Computed values

LuN (Fm-3m)
functional: DFT-HSE06
cell parameter a: 4.771 Å
lab value: a = 4.753 Å (NaCl type)

Nd3Te4 (I-43d)
functional: DFT-PBE
cell parameter a: 9.551 Å
lab value: a = 9.43 Å (diffraction)

trirutile ZnTa2O6
functional: r2SCANh
cell parameter a: 4.728 Å
lattice constant c: 9.176 Å

LaAu (Pnma)
functional: DFT (LDA)
cell parameter a: 7.437 Å
cell parameter along the b axis: 4.740 Å
lattice constant c: 5.843 Å
lab value: a = 7.605 Å (single crystal, 295 K, single-crystal X-ray diffraction, on the paper's own axes)

delafossite CuGaO2
functional: rev-vdW-DF2
cell parameter a: 2.998 Å
lattice constant c: 17.266 Å
lab value: a = 2.977, c = 17.171 Å (delafossite)

α-SnO (P4/nmm)
functional: vdW-DF-cx
cell parameter a: 3.817 Å
lattice constant c: 4.725 Å
lab value: a = 3.799, c = 4.841 Å (tetragonal, PbO type, X-ray powder diffraction)

Pb2NbO2(SeO3)2Cl (P21)
functional: LAK
cell parameter a: 8.705 Å
cell parameter along the b axis: 5.476 Å
lattice constant c: 10.893 Å
lattice angle β: 112.20 deg

AuGa2 (Fm-3m)
functional: BLYP
cell parameter a: 6.428 Å
lab value: a = 6.06 Å (C1 (fluorite or antifluorite type))

Tl4Nb2S11 (P-1)
functional: DFT-PBE
cell parameter a: 8.201 Å
cell parameter along the b axis: 9.205 Å
lattice constant c: 13.484 Å
α: 72.23 deg
lattice angle β: 89.20 deg
lattice angle γ: 84.94 deg

BiTeCl (P63mc)
functional: DFT (LDA)
cell parameter a: 4.202 Å
lattice constant c: 12.100 Å
lab value: a = 4.241 Å

CdCr2S4 thiospinel
functional: r2SCANh
cell parameter a: 10.278 Å
lab value: a = 10.217 Å (diffraction)

Ag2Nb(S2)(P2S6) (Pnma)
functional: r2SCANh
cell parameter a: 12.403 Å
cell parameter along the b axis: 26.622 Å
lattice constant c: 6.798 Å
lab value: a = 12.219, b = 26.372, c = 6.752 Å (diffraction, on the paper's own axes)

Hf5Sn3 (P63/mcm)
functional: revPBE+D3
cell parameter a: 8.347 Å
lattice constant c: 5.648 Å
lab value: a = 8.39 Å (Mn5Si3 type)

Na2B8O13 (P21/c)
functional: BEEF-vdW
cell parameter a: 8.560 Å
cell parameter along the b axis: 18.023 Å
lattice constant c: 6.624 Å
lattice angle β: 94.10 deg

D024 ZrPd3 (P63/mmc)
functional: optB88-vdW
cell parameter a: 5.678 Å
lattice constant c: 9.332 Å
lab value: a = 5.61 Å (hP16)

Zn2P2S6 (C2/m)
functional: r2SCAN+rVV10
cell parameter a: 5.946 Å
cell parameter along the b axis: 10.297 Å
lattice constant c: 6.758 Å
lattice angle β: 106.93 deg
lab value: a = 5.958, b = 10.325, c = 6.765 Å (monoclinic layered, single crystal, single-crystal XRD, on the paper's own axes)